Computed values

Cs2LiInBr6 in Fm-3m, at 1.5 GPa by DFT-PBEsol → cell volume per atom 30 Å3/atom
CuAl2-type NiTa$_2$ by DFT-r2SCAN → cell volume per atom 15 Å3/atom; vs observed: volume = 15.55 Å³/atom (diffraction)
AgKH$_2$O$_2$ in Amm2, #38, at a pressure of 6 GPa by PET-OMat-S (machine-learned potential) → cell volume per atom 12 Å3/atom
monoclinic Al1 Ga1 In2 P4 in Pm by PET-OMat-S (machine-learned potential) → cell volume per atom 23 Å3/atom
zinc-blende ZnSe, +1.2% (001) biaxial strain by DFT-PBEsol → cell volume per atom 23 Å3/atom; vs observed: unstrained ZnSe (F-43m): volume = 22.76 Å³/atom (diffraction)
NiCo$_2$FeB$_4$ in Pm, #6, -3% (100) biaxial strain by MACE-MPA-0 (machine-learned potential) → cell volume per atom 8 Å3/atom
Ga$_4$SbAs$_3$ in P$\bar{4}$3m, #215 by DFT (LDA) → cell volume per atom 24 Å3/atom
AlIn$_2$As$_3$ in C222$_1$, #20 by DFT-PBEsol → cell volume per atom 26 Å3/atom
AgInO in P4/mmm, #123 by MACE-MPA-0 (machine-learned potential) → cell volume per atom 17 Å3/atom
Al$_2$CoB$_6$ in R$\bar{3}$m, #166 by DFT-PBE → cell volume per atom 8 Å3/atom
TiSnPbSrO$_6$ in I$\bar{4}$, #82, -0.75% (100) biaxial strain by DFT (LDA) → cell volume per atom 12 Å3/atom
Hf2Si3C4Ge in R3m, -1.5% biaxial strain in the (0001) plane by rev-vdW-DF2 → cell volume per atom 13 Å3/atom